crystal  symmetry  system  measured  functional  remark  result
Sb2GaP2As  P3m1, No. 156  on the lattice of In2GaP2As  -  PBE+D3(BJ)  -  DOS near E_F (about ±0.2 eV) 0.485 states/eV per atom
SnInAu  F-43m, No. 216  -  -  DFT (PBEsol)  -  DOS near E_F (about ±0.2 eV) 0.338 states/eV per atom; mean carrier speed at the Fermi energy 10.86 10⁵ m/s; shear modulus (VRH average) 16.92 GPa; VRH Young's modulus 47.20 GPa; elastic stiffness coefficient c11 99.57 GPa; elastic stiffness coefficient c12 62.75 GPa
FeCdPBr  -  freestanding sheet  -  rSCAN  not the ground state  DOS near E_F (about ±0.2 eV) 0.171 states/eV per atom; degree of spin polarisation around E_F -40.34 %; maximum site-projected spin moment 2.843 μB
Sc5Y2N7  R-3m, No. 166  -0.75% biaxial strain in the (0001) plane  -  DFT (PBEsol)  -  average volume per atom 12 Å³ per atom
ε-iron monosilicide  -  -  shear modulus = 116.5 GPa (ultrasonic interferometry with synchrotron X-rays), Young's modulus = 310 GPa, C11 = 316.7 GPa (single crystal, 300 K), C12 = 112.9 GPa (single crystal, 292.8 K, ultrasonic pulse-echo), C44 = 139.2 GPa (single crystal, 6.5 K, ultrasonic pulse-echo)  PET-OMat-S (machine-learned potential)  -  shear modulus (VRH average) 138.1 GPa; VRH Young's modulus 342.1 GPa; elastic stiffness coefficient c11 380.0 GPa; elastic stiffness coefficient c12 137.1 GPa; elastic stiffness coefficient c44 150.5 GPa; Voigt-Reuss-Hill Poisson ratio ν_VRH 0.238
Hg6S2Se3Te  P3m1  -  -  DFT-LDA  -  compression modulus 57 GPa
GaVCSn  P3m1, No. 156  on the lattice of GaVCGe  -  DFT (PBE)  -  nearest-neighbor distance averaged over all atoms 2.031 Å; avg. NN distance at the Sn site (4 neighbors) 2.732 Å
In5N3As2  I-4m2, No. 119  -  -  DFT (PBEsol)  -  average volume per atom 20 Å³ per atom
Al5P2As2Sb  I-4m2, No. 119  -  -  DFT (PBE)  -  average volume per atom 24 Å³ per atom
ordered In0.5Ga0.5N  Cm, No. 8  -1.2% biaxial strain in the (010) plane  -  DFT (PBEsol)  -  average volume per atom 13 Å³ per atom
Sn4S3Se2Te3  Pm  -2.4% uniaxial strain along [010]  -  vdW-DF2  -  calculated energy gap 0.0 eV
LuFeSn3Ge  Cmmm  -  -  DFT (PBE)  -  average volume per atom 22 Å³ per atom
ordered Ga0.5Al1.5O3  Cm, No. 8  +0.8% uniaxial strain along [001]  -  PW91  -  CBM effective mass 0.34 mₑ
Sn3CuAu2  C2/m, No. 12  +1% uniaxial strain along [010]  -  DFT (PBE)  -  average volume per atom 22 Å³ per atom
Al6CoRu3  P3m1, No. 156  -0.5% uniaxial strain along [1-100]  -  DFT (PBEsol)  -  average volume per atom 15 Å³ per atom
Nb2Si3C5  R3m  +1% uniaxial strain along [0001]  -  DFT (PBEsol)  -  lattice parameter along the a axis 3.165 Å; unit-cell parameter c 41.02 Å; density ρ 4.622 g/cm3; nearest-neighbor distance averaged over all atoms 1.942 Å; minimum first-shell distance around C 1.893 Å; longest C bond length in the first coordination shell 2.169 Å
NbTaLi2O6  R-3, No. 148  +1.5% uniaxial strain along [11-20]  -  DFT (PBEsol)  -  lattice parameter along the a axis 5.180 Å; unit-cell parameter c 13.66 Å; density ρ 5.974 g/cm3; nearest-neighbor distance averaged over all atoms 1.984 Å; minimum first-shell distance around Nb 1.977 Å; longest Nb bond length in the first coordination shell 1.988 Å
V10Sn3Si3  P-62m  -  -  SevenNet-0 (machine-learned potential)  -  compression modulus 145 GPa
LaZn2  Imma  at 4 GPa  LaZn2 (Imma) at ambient pressure: volume = 23.00 Å³/atom (diffraction)  r2SCAN meta-GGA  -  average volume per atom 20 Å³ per atom
Nb3Ta3C2N4  Pm, No. 6  -1% biaxial strain in the (010) plane  -  DFT (PBE)  -  DOS near E_F (about ±0.4 eV) 0.238 states/eV per atom; elastic strain energy 4.802 meV/atom; average in-plane normal stress (+ tensile, − compressive) -6.438 GPa
In2GaAlSb4  R3m  +3% biaxial strain in the (0001) plane  -  DFT (PBEsol)  -  lattice parameter along the a axis 4.615 Å; unit-cell parameter c 43.09 Å; density ρ 5.099 g/cm3; nearest-neighbor distance averaged over all atoms 2.729 Å; minimum first-shell distance around In 2.823 Å; longest In bond length in the first coordination shell 2.831 Å
ZrHf2S4Se2  -  freestanding sheet, +1.6% uniaxial strain along a shortest lattice vector  -  PET-OMat-S (machine-learned potential)  -  elastic strain energy 2.081 meV/atom; 2D uniaxial stress σ (positive in tension) 1.046 N/m
NaVS2  P-3m1  -  -  DFT (PBE)  -  net magnetic moment μ 0.5 μ_B/atom
alpha-tin monoxide  -  -  -  DFT (PBEsol)  -  DOS near E_F (about ±0.2 eV) 0.041 states/eV per atom
TiTaAl4  Amm2  -2% uniaxial strain along [010]  -  r2SCAN meta-GGA  -  DOS near E_F (about ±0.2 eV) 0.386 states/eV per atom
PbGe  P63mc  +1.5% biaxial strain in the (11-20) plane, other dimensions held  -  DFT-LDA  -  DOS near E_F (about ±0.2 eV) 0.117 states/eV per atom; elastic strain energy 4.689 meV/atom; average in-plane normal stress (+ tensile, − compressive) 1.626 GPa
GaCaLi  P-6m2, No. 187  -2.4% biaxial strain in the (0001) plane  -  DFT (PBEsol)  -  average volume per atom 22 Å³ per atom
GaInPSb  Pm, No. 6  +0.75% biaxial strain in the (001) plane  -  DFT-LDA  -  DOS near E_F (about ±0.2 eV) 0.085 states/eV per atom
ordered Sn0.5Ge0.5  P3m1, No. 156  +2% biaxial strain in the (0001) plane, other dimensions held  -  GFN1-xTB (tight binding)  -  elastic strain energy 8.857 meV/atom; average in-plane normal stress (+ tensile, − compressive) 2.330 GPa
Ge4SSeTe2  -  freestanding sheet, +2% biaxial strain in its plane  -  DFT-LDA  -  directionally averaged hole effective mass (harmonic mean) 0.144 mₑ; elastic strain energy 7.127 meV/atom; average in-plane stress (tensile positive) 2.743 N/m
Al4In4ScY3N12  P3m1, No. 156  -  -  DFT (PBEsol)  without LO-TO splitting  maximum zone-center phonon frequency (no LO-TO splitting) 644 cm⁻¹
titanium orthosilicate (TiSiO4)  Cmmm, No. 65  -3% biaxial strain in the (001) plane  -  DFT-LDA  -  average volume per atom 9 Å³ per atom